DFT results

rhombohedral In2ZnS4 was studied in r²SCAN, where its calculated VBM–CBM gap equals 0.51 eV. As measured, it has a band gap of 2.86 eV (single crystal, optical absorption at room temperature).

Within r²SCAN, GaLiNa2F6 (space group No. 146) is found to have a static dielectric constant ε0 of 13.5.

Within r²SCAN, MgSrAsH (space group No. 156) (remark: without LO-TO splitting) is found to have a maximum zone-center phonon frequency (no LO-TO splitting) of 1012 cm^-1.

Within r2SCAN+rVV10, Sn2CsCl5 (space group No. 140) is found to have a mean atomic volume of 30.0 Å3/atom. Measurements on Sn2CsCl5 (I4/mcm) find a volume of 30.91 Å³/atom (diffraction).